We ran PBE+D3(BJ) on GeSi2O6 (space group C222) (at 3 GPa) and found that its volume is 14.2 Å³/atom.
When SiGe (space group R-3m, No. 166) (-0.5% biaxial strain in the (0001) plane) is calculated with GGA-PBEsol, the unit cell dimension a is 3.913 Å, the c-axis length is 19.26 Å, the density ρ is 3.929 g/cm^3, the mean nearest-neighbor separation is 2.373 Å, the smallest first-neighbour distance of germanium is 2.399 Å and the longest Ge–X distance (X = first-shell neighbor) is 2.461 Å.
When Sc2CoRuO6 (space group C2/m, No. 12) is calculated with SevenNet-l3i5 (machine-learned potential), the modulus of rigidity (Hill average) is 31.64 GPa, the Young's modulus (Voigt–Reuss–Hill average) is 84.70 GPa, the νH is 0.339, the polycrystalline longitudinal sound velocity is 5.114 km/s, the transverse wave speed cT in a polycrystalline solid is 2.526 km/s and the Debye temperature from elastic constants is 373.1 K.
We ran GGA-PBEsol on PbSi5 (space group C2/m, No. 12) (+2% biaxial strain in the (010) plane) and found that its unit cell dimension a is 17.89 Å, its b is 3.937 Å, its c-axis length is 8.162 Å, its density ρ is 4.124 g/cm^3, its mean nearest-neighbor separation is 2.409 Å and its smallest first-neighbour distance of lead is 2.632 Å.
When W3Nb4 (space group R-3m, No. 166) (on the lattice of W3Mo4) is calculated with GGA-PBEsol, the DOS near EF (about ±0.2 eV) is 0.922 states/eV per atom.
We ran GGA-PBE on NiPd (space group P-3m1) (-1% uniaxial strain along [11-20]) and found that its DOS near EF (about ±0.2 eV) is 1.672 states/eV per atom, its spin polarization near EF is -57.75 %, its largest atomic spin magnetic moment is 0.760 Bohr magnetons, its strain energy per atom is 0.787 meV per atom and its uniaxial tensile stress (negative in compression) is -1.976 GPa.
We ran PBE0 on ZrTiO4 (space group P-4m2, No. 115) (at 4 GPa) and found that its theoretical energy gap is 4.60 eV. In the lab, ZrTiO4 (alloy, Pbcn) at ambient pressure shows a band gap of 3.65 eV (diffuse reflectance at room temperature).
We ran GGA-PBE on GaGeSbTe4 (space group I-4m2, No. 119) and found that its DOS near EF (about ±0.2 eV) is 0.470 states/eV per atom.
When Nb3N2 (space group R-3m, No. 166) (+1% biaxial strain in the (0001) plane) is calculated with GGA-PBE, the relative change in the (0001) interplanar spacing is -0.893 %.
We ran GGA-PBEsol on In3GaPAs3 (space group Pmm2, No. 25) (-1% biaxial strain in the (001) plane) and found that its volume is 25.8 Å³/atom.
When SnSiGeO6 (space group P2, No. 3) is calculated with DFT-LDA, the electron effective mass is 0.50 m₀.
When Hf3Zr3TiN7 (space group I4mm) is calculated with PET-MAD-S 1.6 (machine-learned potential) (remark: without LO-TO splitting), the highest Γ-point phonon frequency is 594 cm⁻¹.